Within DFT (r2SCAN), Nd2P2SeS (space group P-1, #2) is found to have a ΔHf of -1.73 eV/atom.
SrScSb (space group P4/nmm) was studied in r2SCAN+rVV10, where its average volume per atom equals 29.8 Å3/atom.
the (0 0 1) KRh2As2 surface (space group I4/mmm, #139) was studied in DFT-PBE, where its surface energy per unit area equals 0.29 J/m².
In experiments on ThTe (Pm-3m), the volume is 28.27 Å³/atom (diffraction). Within DFT-PBE, ThTe (space group Pm-3m, #221) is found to have an average volume per atom of 28.6 Å3/atom.
Experiment gives Ni (Fm-3m) a volume of 10.94 Å³/atom (diffraction). Within DFT (r2SCAN), Ni (space group Fm-3m, #225) (nonmagnetic calculation) is found to have an average volume per atom of 10.4 Å3/atom.
the (11-20) hexagonal YAlO3 surface was studied in DFT (r2SCAN), where its surface energy per unit area equals 1.09 J/m².
CsPbI3 (space group P4/mmm, #123) was studied in hybrid DFT (HSE06), where its theoretical minimum direct band gap equals 1.77 eV.
Within DFT (r2SCAN), Cd4Al6O12Te (space group I-43m) is found to have an average volume per atom of 15.7 Å3/atom.
Measurements on Gd2O2Se (P-3m1) find an optical gap of 3.6 eV (roughly, at an unstated temperature, on a powder). Within DFT (r2SCAN), Gd2O2Se (space group P-3m1) is found to have a theoretical E_gap of 2.46 eV.
Within DFT (r2SCAN), ThNi4In (space group F-43m) (remark: the magnetic order is undecided) is found to have a highest magnetic moment on any atom of 0.13 Bohr magnetons, a net magnetization of 0.05 T, a magnitude of the spin polarisation P at the Fermi energy of 14 % and a lowest energy among non-FM spin configurations, referenced to FM of 1 meV per magnetic atom.
Within DFT (r2SCAN), the (010) surface of KNb2Se4 (space group Pmm2) is found to have a surface energy per unit area of 0.33 J/m².
In experiments on Zn(OH)2 (P212121), the density is 3.03 g/cm³. Zn(OH)2 (space group Cmc21) was studied in r2SCAN+rVV10, where its mass per unit volume equals 4.08 g/cm3, its energy relative to competing phases equals 18 meV/atom and its E_coh equals 3.70 eV/atom.